Simulation summary

At the DFT (PBEsol) level, RbLaHf2O6 in P4/mmm shows a density of 8.211 g/cm³, a mean distance to the nearest neighbour of 2.204 Å, a lattice constant a of 4.080 Å, a lattice constant c of 8.227 Å and a mean distance from the Hf site to its 6 nearest neighbours of 2.059 Å.

At the rev-vdW-DF2 level, SnPb4STe4 in R3m, no. 160 shows a density of 7.653 g/cm³, a mean distance to the nearest neighbour of 3.157 Å, a lattice constant a of 4.506 Å, a lattice constant c of 55.16 Å and a mean distance from the Pb site to its 6 nearest neighbours of 3.215 Å.

According to DFT (PBEsol), HfZrS4 in P-4m2, no. 115 has a density of 5.544 g/cm³, a mean distance to the nearest neighbour of 2.524 Å, a lattice constant a of 4.348 Å, a lattice constant c of 6.303 Å and a mean distance from the Zr site to its 4 nearest neighbours of 2.530 Å.

As measured, As2Te3 (C2/m) has a density of 6 g/cm³ (300 K) and a = 14.337, b = 4.015, c = 9.887 Å (powder diffraction, on the paper's own axes). At the PBE+D3(BJ) level, As2Te3 in C2/m, no. 12 shows a density of 6.444 g/cm³, a mean distance to the nearest neighbour of 2.746 Å, a lattice constant a of 14.07 Å, a lattice constant b of 4.035 Å, a lattice constant c of 9.726 Å and a β of the conventional cell of 96.25 °.

According to DFT (PBE), Hg2TiO4 in I4/mmm, no. 139 has a density of 9.284 g/cm³, a mean distance to the nearest neighbour of 2.014 Å, a lattice constant a of 3.960 Å, a lattice constant c of 11.70 Å and a mean distance from the Ti site to its 4 nearest neighbours of 1.967 Å.

When unstrained AlAs (cubic, F-43m) is measured, the density is 3.76 g/cm³ (300 K). At the DFT (PBE) level, zinc-blende AlAs in F-43m (-0.75% biaxial strain in the (001) plane) shows a density of 3.623 g/cm³, a mean distance to the nearest neighbour of 2.476 Å, a shortest distance from As to its first shell of neighbours of 2.476 Å, a longest distance from As to its first shell of neighbours of 2.476 Å and a strain normal to the (001) plane of 0.703 %.

According to DFT (PBE), SrCa2MgSn2 in Pmn2_1, no. 31 has a density of 3.542 g/cm³, a mean distance to the nearest neighbour of 3.062 Å, a lattice constant a of 5.024 Å, a lattice constant b of 8.117 Å, a lattice constant c of 9.875 Å and a mean distance from the Sn site to its first shell of neighbours of 3.287 Å.

At the r2SCAN meta-GGA level, Ru3Ir in Pmm2, no. 25 shows a density of 14.98 g/cm³, a mean distance to the nearest neighbour of 2.656 Å, a lattice constant a of 2.715 Å, a lattice constant b of 4.294 Å, a lattice constant c of 4.710 Å and a mean distance from the Ir site to its 12 nearest neighbours of 2.690 Å.

According to DFT (PBE), Au8In3Bi in P-6m2, no. 187 has a density of 14.30 g/cm³, a mean distance to the nearest neighbour of 2.851 Å, a lattice constant a of 4.936 Å, a lattice constant c of 11.72 Å and a mean distance from the Au site to its first shell of neighbours of 3.118 Å.

According to r2SCAN meta-GGA, Ge2TiSiN4 in I-4, no. 82 has a density of 4.357 g/cm³, a mean distance to the nearest neighbour of 1.917 Å, a lattice constant a of 4.961 Å, a lattice constant c of 8.587 Å and a mean distance from the Ti site to its 4 nearest neighbours of 1.924 Å.

At the rev-vdW-DF2 level, CuGe2Pb3O6 in P4mm, no. 99 shows a density of 7.587 g/cm³, a mean distance to the nearest neighbour of 2.161 Å, a lattice constant a of 3.854 Å, a lattice constant c of 13.65 Å and a mean distance from the Pb site to its 4 nearest neighbours of 2.312 Å.

According to DFT (PBEsol), SnSi3O8 in P3m1, no. 156 has a density of 2.349 g/cm³, a mean distance to the nearest neighbour of 1.632 Å, a lattice constant a of 5.434 Å, a lattice constant c of 9.149 Å and a mean distance from the Sn site to its 4 nearest neighbours of 1.882 Å.

In the lab, TiGe (orthorhombic, Pmm2) shows a density of 5.86 g/cm³. According to r2SCAN meta-GGA, TiGe in F-43m has a density of 4.054 g/cm³, a mean distance to the nearest neighbour of 2.521 Å, a lattice constant a of 5.823 Å and a mean distance from the Ti site to its 4 nearest neighbours of 2.521 Å.

When LiTiS2 (P-3m1) is measured, a = 3.455, c = 6.195 Å. According to DFT-LDA, layered LiTiS2 in P-3m1 has a density of 3.329 g/cm³, a mean distance to the nearest neighbour of 2.444 Å, a lattice constant a of 3.354 Å, a lattice constant c of 6.091 Å and a mean distance from the Ti site to its 6 nearest neighbours of 2.425 Å.

According to DFT (PBEsol), Pt2GeSi in Pmc2_1, no. 26 has a density of 13.10 g/cm³, a mean distance to the nearest neighbour of 2.437 Å, a lattice constant a of 3.660 Å, a lattice constant b of 6.011 Å, a lattice constant c of 5.656 Å and a mean distance from the Pt site to its 10 nearest neighbours of 2.702 Å.

According to DFT-LDA, MgZnO2 in Imma has a density of 5.475 g/cm³, a mean distance to the nearest neighbour of 2.087 Å, a lattice constant a of 5.939 Å, a lattice constant b of 8.393 Å and a lattice constant c of 5.923 Å.